ordered KCl0.6Br0.4(100) surface [C2/m], 13.3 Å thick layer / HSE06@PBE / electron affinity χ: 2.2 eV
MgSiO3 [C2/m] / DFT-PBEsol / minimum optical phonon frequency ω_min at the Γ point (imaginary modes negative): 150.6 cm^-1 / ε_∞ (isotropic average): 2.972 / directionally averaged long-wavelength refractive index: 1.724; vs experiment: MgSiO3 (Pbca): electronic permittivity = 2.69 (along b, 60 K, polarised infrared reflectance); MgSiO3 (enstatite): refractive index = 1.65 (approximate average index)